DFT results

Calculations on Fe3CoNi8 in C2/m with r2SCAN meta-GGA yield a net magnetic moment μ of 1.4 μB per atom. With DFT (PBEsol), we obtain for Ni10Pd4CoFe in C2/m (ε_[010] = +1%, uniaxial) a longest Ni–X distance (X = first-shell neighbor) of 2.630 angstrom and an average lateral strain of -0.332 %. With PET-OMat-S (machine-learned potential), we obtain for InNi4La in Cmmm (remark: without LO-TO splitting) a highest phonon wavenumber at q = 0 (without LO–TO splitting) of 273 1/cm. With SevenNet-l3i5 (machine-learned potential), we obtain for Au3RhTiHf in P4mm an average volume per atom of 17 A^3/atom. With DFT (PBEsol), we obtain for TiTa3C2Ge2 in P3m1 a formation energy from the elements of -0.7 eV per atom. Calculations on Al2In2BP5 in Cm (biaxially strained by +1.2% in the (010) plane) with DFT (PBEsol) yield an E(ε) − E(0) of 3.194 meV atom⁻¹ and an avg. in-plane stress (+ = tension) of 2.162 GPa. Calculations on BaSrZr2As4O16 in C2/m with DFT (PBEsol) yield an average volume per atom of 15 A^3/atom. Calculations on Ag7Ni2 in Fmmm with r2SCAN meta-GGA yield an electronic DOS in a window of about ±0.2 eV centered on the Fermi energy of 0.494 states/eV per atom and a relative energy vs. the I4/mmm polymorph of 18.34 meV atom⁻¹. With r2SCAN meta-GGA, we obtain for Ga3In3PSb5 in Pmm2 (remark: doubtful) a reflectance at 589 nm of 70.91 %, an optical constant n at 589 nm of 2.989, an extinction coefficient k at 589 nm of 5.019 and an optical constant n at 193 nm of 0.608. Calculations on 2H-CuScO2 with HSE06 hybrid DFT yield a calculated lowest direct bandgap of 3.800 eV. Measurements on CuScO2 (3-layer polytype, R-3m) find an optical gap of 3.88 eV (powder, UV-vis absorption spectra). With r2SCAN+rVV10, we obtain for GeSb4Se7 in P-3m1 a ρ_calc of 5.859 g/cm3, a mean nearest-neighbour (NN) spacing of 2.812 angstrom, an a of 4.019 angstrom, a cell parameter along the c axis of 22.54 angstrom and an average Ge-site bond length (6 nearest neighbors) of 2.810 angstrom. With optB88-vdW, we obtain for NiAs-type magnesium selenide an average volume per atom of 21 A^3/atom. With r2SCAN meta-GGA, we obtain for 2H-CuYO2 in P63/mmc (biaxially strained by -1.5% in the (0001) plane) an optical transition energy (median) of 6.883 eV, an E(ε) − E(0) of 4.725 meV atom⁻¹ and an avg. in-plane stress (+ = tension) of -3.096 GPa. Calculations on Cs2U2O7 (cesium diuranate) in C2/m (biaxially strained by +2.25% in the (001) plane) with r2SCAN+D3(BJ) yield an E(ε) − E(0) of 11.53 meV atom⁻¹ and an avg. in-plane stress (+ = tension) of 4.017 GPa. With r2SCAN+D3(BJ), we obtain for ZrSn3S5Te3 in P3m1 a formation energy from the elements of -0.6 eV per atom. Calculations on SnV3Ge5 in C2 with SOGGA11 (remark: doubtful: it includes the strain energy of another functional's geometry) yield a formation energy from the elements of -0.2 eV per atom. With rev-vdW-DF2, we obtain for Pt2YGe2 in P4/nmm (P = 9 GPa) an electronic DOS in a window of about ±0.2 eV centered on the Fermi energy of 0.450 states/eV per atom. With PET-OMat-S (machine-learned potential), we obtain for CuAu-type copper gallium disulfide a lowest zone-centre optic mode frequency (negative when imaginary) of 84.43 1/cm. Calculations on Pt7Ru2 in P-31m with rMS-RPBEl yield a calculated VBM–CBM gap of 0.0 eV. With HSE06 hybrid DFT, we obtain for Sc3AsSeS in Imm2 ((001)-plane biaxial strain: -1.5%, cell clamped out of plane) an electronic DOS in a window of about ±0.2 eV centered on the Fermi energy of 0.343 states/eV per atom. Calculations on NiPd4Co5 in P3m1 (ε_[1-100] = +2%, uniaxial) with EAM (force field) yield an E(ε) − E(0) of 2.532 meV atom⁻¹ and a σ_uniaxial (tensile > 0) of 3.159 GPa. Calculations on double perovskite TaScBa2O6 with HSE06 hybrid DFT yield a calculated lowest direct bandgap of 4.673 eV. When it is measured, the band gap is 4.66 eV (powder, diffuse reflectance). Calculations on In5Ga3Se8 in Pm (on the lattice of In5Ga3S8) with DFT (PBEsol) (remark: doubtful) yield a hole eff. mass (directional harmonic avg.) of 0.625 mₑ. With optPBE-vdW, we obtain for Ta2NiSe6 in C2/m (P = 2 GPa) an electronic DOS in a window of about ±0.2 eV centered on the Fermi energy of 0.202 states/eV per atom.